Ti3CN2 (P-3m1) by PBEsol → unit-cell edge length a 2.994 angstrom, lattice parameter c 14.69 angstrom, mass per unit volume 5.348 g/cm3, average distance from each atom to its closest neighbor 2.113 angstrom
InAlN2 (I-42d), +3.6% biaxial (001) strain at constant perpendicular cell length by HSE06@PBE → calculated minimum direct energy gap 2.029 eV [lab value: Al0.5In0.5N (alloy, wurtzite, P63mc): optical gap = 2.56 eV (film, sputtered on sapphire, degenerate n-type 10^20-10^21 cm-3, Burstein-Moss shifted)]
Ba2MgB6O12 (R-3), pressure: 1.5 GPa by PBE → CBM effective mass 0.53 m_e
WSbI (P-6m2) by rev-vdW-DF2 → formation enthalpy 0.45 eV/atom
cubic AlF3 by PBE+D3(BJ) → static dielectric constant κ 4.8 [lab value: AlF3 (R-3c): static permittivity = 6]
ScTaO4 (Cmc2_1), +3% (001) biaxial strain by PBEsol → longest Sc–X distance (X = first-shell neighbor) 2.615 angstrom, ε_zz (z normal to the (001) plane) -1.545 %
GeSi2C2 (R3m) by rev-vdW-DF2 → atomic volume 12.7 A^3/atom
Mg4SnSiO8 (F-43m), -1.5% (001) biaxial strain by PBE0@PBE → calculated bandgap 5.58 eV
Cd5HgTe6 (P3m1) by MACE-MPA-0 (machine-learned potential) → bulk modulus 33 GPa
SnZrS2Te2, 2D sheet, +1.5% in-plane biaxial strain by PBE → average distance from each atom to its closest neighbor 2.692 angstrom, thickness between the outermost atoms 3.273 angstrom, d_min(S–first shell) 2.505 angstrom, longest S–X distance (X = first-shell neighbor) 2.849 angstrom
Na2Ag2SeTe (P4mm) by PET-OMat-S (machine-learned potential) → softest optical mode frequency at q = 0 (negative if unstable) 42.65 cm^-1
fluorite-type CoSi2 (Fm-3m) by r2SCAN → density of states N(E) averaged over approximately E_F ± 0.2 eV 0.331 states/eV per atom, average electron speed at the Fermi level 7.709 10⁵ m/s
AuAlS2 (P4/mmm), +1% (010) biaxial strain by PBEsol → density of states N(E) averaged over approximately E_F ± 0.4 eV 0.330 states/eV per atom
hcp Y (P6_3/mmc), +2.4% biaxial (0001) strain at constant perpendicular cell length by PBEsol → average distance from each atom to its closest neighbor 3.512 angstrom, d_min(Y–first shell) 3.512 angstrom, longest Y–X distance (X = first-shell neighbor) 3.679 angstrom
InGa3Al2N6 (Cm) by HSE06@PBE → calculated bandgap 2.86 eV
ZrSSe, 2D sheet by HSE06 → calculated minimum direct energy gap 2.047 eV
BaTiAg2Sb4 (P4mm) by PET-OMAD-S (machine-learned potential) → softest optical mode frequency at q = 0 (negative if unstable) 33.32 cm^-1
α-Pt2Si by PBEsol → atomic volume 15.3 A^3/atom [lab value: volume = 15.49 Å³/atom (diffraction)]
In2BiSbS4 (C2/m) by PET-OMat-S (machine-learned potential) → formation enthalpy -0.31 eV/atom
MgZnO2 (P3m1), +3% biaxial (0001) strain at constant perpendicular cell length by PBE0@PBE → calculated minimum direct energy gap 4.005 eV [lab value: MgZnO2 (alloy, P63mc): band gap = 4.5 eV (film)]
WZ InP by PET-OMat-S (machine-learned potential) → C44 26.95 GPa, polycrystalline Poisson's ratio ν (Hill average) 0.269, empirical Vickers hardness estimate 4.743 GPa, v_L (polycrystal) 4.660 km/s, polycrystalline shear wave velocity 2.620 km/s, elastic Debye temperature θ_D 291.3 K [lab value: InP (F-43m): Poisson's ratio = 0.36, microindentation hardness = 4.1 GPa, longitudinal speed of sound = 5.13 km/s, Debye temperature = 321 K; InP (zincblende, F-43m): transverse speed of sound = 3.1 km/s (300 K)]
KSc2AgO4 (C2/m), +3% [100] uniaxial strain by PBEsol → longest Ag–X distance (X = first-shell neighbor) 2.188 angstrom, average Poisson strain -0.602 %
TiWAl6 (P4/mmm) by r2SCAN+SOC → atomic volume 15.1 A^3/atom
Ca2TiSnO6 (P4/mmm) by PBEsol (remark: doubtful) → hole effective mass (harmonic mean over directions) 1.095 m_e
fcc Ta by PBE (remark: doubtful: the cell is unstable against strain in DFT) → C11 108.5 GPa, C12 231.2 GPa, C44 59.13 GPa
CsCl-type MgSc by r2SCAN+rVV10 → atomic volume 23.1 A^3/atom
vacancy-ordered double perovskite Cs2TeI6, +2% strain along [111], no Poisson relaxation by PBEsol → average distance from each atom to its closest neighbor 3.196 angstrom, d_min(Te–first shell) 2.937 angstrom, longest Te–X distance (X = first-shell neighbor) 2.937 angstrom
PbSi5C6 (P3m1), -3.6% (0001) biaxial strain by PBE → unit-cell edge length a 3.080 angstrom, lattice parameter c 16.04 angstrom, mass per unit volume 5.289 g/cm3, average distance from each atom to its closest neighbor 1.899 angstrom, d_min(Pb–first shell) 2.128 angstrom, longest Pb–X distance (X = first-shell neighbor) 2.301 angstrom
Sr4Sn3 (I-43d) by PBE → softest optical mode frequency at q = 0 (negative if unstable) 33.00 cm^-1
MoSSe, 2D sheet, +1% in-plane biaxial strain by r2SCAN → ionisation energy 5.78 eV
Li2ZnSnSe4 (I-4), +2% (001) biaxial strain by optB88-vdW → calculated bandgap 1.28 eV [lab value: unstrained Li2ZnSnSe4 (monoclinic, Pc): band gap = 2.0 eV]
ErAs (Fm-3m) by MACE-MPA-0 (machine-learned potential) (remark: not the ground state) → atomic volume 24.0 A^3/atom [lab value: volume = 23.54 Å³/atom (diffraction)]